## HfV3O8 (Pm)
GGA-PBEsol results
a: 5.855 Å
lattice parameter b: 3.779 Å
c-axis length: 8.878 Å
crystal density: 3.884 g/cm3
average distance from each atom to its closest neighbor: 1.810 Å
β (conventional cell): 91.21 °

## CaPbS2 (P4/mmm)
GLLB-SC results
electron effective mass: 0.19 m_0

## ordered W₀.₂₅Mo₀.₇₅N (P6̄m2)
GGA-PBEsol results
cell volume per atom: 9.9 Å³/atom

## In₂GaAlS₅O (Cm), -3.6% uniaxial strain along [010]
r2SCAN meta-GGA results
strain energy: 11.03 meV atom⁻¹
uniaxial stress σ (positive in tension): -5.172 GPa

## intermetallic WCo₂Cu (P3m1)
EAM (force field) results
bulk modulus B: 125 GPa

## Sn₆S₅Se (Amm2), -1% biaxial strain in the (001) plane
rev-vdW-DF2 results
maximum first-shell Sn–neighbour separation r_max: 2.962 Å
strain along the (001) plane normal: 0.445 %

## Hg₂B₂O₅ (P1̄)
GGA-PBEsol results
remark: doubtful: it relaxed to a cell whose proportions differ from the given one's by over 8%
ΔE_f: -1.49 eV per atom

## YCu4Al8 (I4/mmm)
GGA-PBEsol results
a: 8.731 Å
c-axis length: 5.090 Å
crystal density: 4.784 g/cm3
average distance from each atom to its closest neighbor: 2.617 Å
minimum first-shell distance around Y: 3.033 Å
maximum first-shell Y–neighbour separation r_max: 3.339 Å
experiment: a = 8.748, c = 5.146 Å (Mn12Th type)

## InBN2 (P-6m2)
rev-vdW-DF2 results
cell volume per atom: 15.2 Å³/atom

## ordered W₀.₂₅Mo₀.₇₅Se₂ (P6̄m2)
GGA-PBE results
calculated VBM–CBM gap: 0.85 eV

## SnS2, sheet, +2% biaxial strain in its plane
GGA-PBE results
CBM depth below vacuum: 5.33 eV

## B1 RbCl, at 6 GPa
HSE06@PBE results
calculated lowest direct bandgap: 6.969 eV
experiment: RbCl (Fm-3m) at ambient pressure: band gap = 8.5 eV

## potassium lead iodide K₄PbI₆ (Pbam), on the lattice of Tl4PbI6
GGA-PBEsol results
average distance from each atom to its closest neighbor: 3.300 Å
K-site bond length averaged over the 9 nearest neighbours: 3.610 Å

## FeC₂N₂Te₂ (C2/m)
DFT-LDA results
bulk modulus B: 35 GPa

## ordered CdS₀.₆Se₀.₄ (R3m), at 2 GPa
GGA-PBEsol results
hole eff. mass (directional harmonic avg.): 0.222 m_0

## ordered Ge₀.₂₅Si₀.₇₅ (P4̄m2), -1% biaxial strain in the (100) plane
HSE06@PBE results
calculated lowest direct bandgap: 1.022 eV

## hafnium molybdenum lead sulfide HfMoPb₂S₄ (P6̄m2)
rev-vdW-DF2 results
density of states within about 0.2 eV of the Fermi energy: 0.491 states/eV per atom

## intermetallic Ag₃Cu₂NiSn₂ (Amm2)
optB88-vdW results
density of states within about 0.2 eV of the Fermi energy: 0.426 states/eV per atom

## magnesium zinc sulfide Mg₅ZnS₆ (P4/mmm)
r2SCAN meta-GGA results
ΔE_f: -1.52 eV per atom

## Cs2TiF6 (P-3m1), +1.5% biaxial strain in the (0001) plane
WC results
strain energy: 1.526 meV atom⁻¹
half-trace of the in-plane stress tensor (compression negative): 0.861 GPa

## iron oxide Fe₂O₃ (R3̄c), -3% biaxial strain in the (0001) plane
rigid-ion Morse (force field) results
strain energy: 22.69 meV atom⁻¹
half-trace of the in-plane stress tensor (compression negative): -13.16 GPa

## OsCoSb4 (P2/m), +2% biaxial strain in the (001) plane
GGA-PBE results
calculated VBM–CBM gap: 0.00 eV

## Mg₄SnSiO₈ (F4̄3m)
MACE-MPA-0+D3(BJ) (machine-learned potential) results
softest optical mode frequency at q = 0 (negative if unstable): 167.2 cm^-1

## Sc2BiNiO6 (R3)
GGA-PBE results
density of states within about 0.2 eV of the Fermi energy: 0.397 states/eV per atom
spin polarization near the Fermi level: 99.22 %
largest atomic spin magnetic moment: 0.908 μB

## intermetallic MgIn (R3̄m)
GGA-PBEsol results
cell volume per atom: 22.8 Å³/atom
experiment: MgIn (P4/mmm): volume = 23.03 Å³/atom (diffraction)

## GeSSe (P3̄m1), -0.75% biaxial strain in the (0001) plane
PBE+D3(BJ) results
cell volume per atom: 20.5 Å³/atom

## scandium indium oxide ScInO₃ (R32)
r2SCAN meta-GGA results
hole eff. mass (directional harmonic avg.): 1.435 m_0

## terbium hafnium cobalt germanide Tb₂Hf₂Co₄Ge₇ (I4/mmm)
GGA-PBE results
remark: 4f levels left out
calculated band gap on the k-point mesh, which may exceed the true gap (0 if below 0.1 eV): 0.00 eV

## SrRuO3 (Cmcm)
r2SCAN meta-GGA results
cell volume per atom: 12.0 Å³/atom
experiment: SrRuO3 (Pnma): volume = 12.08 Å³/atom (diffraction)

## HfTiGe₂Si₂ (F222), +1.2% biaxial strain in the (001) plane
GGA-PBEsol results
cell volume per atom: 15.9 Å³/atom

## thallium bismuth sulfide TlBiS₂ (R3̄m), -3.6% uniaxial strain along [11-20], other dimensions held
DFT-LDA results
strain energy: 10.61 meV atom⁻¹
uniaxial stress σ (positive in tension): -3.854 GPa

## GaAlNP (Cm), -2% biaxial strain in the (010) plane
r²SCAN+D3(BJ) results
calculated VBM–CBM gap: 0.81 eV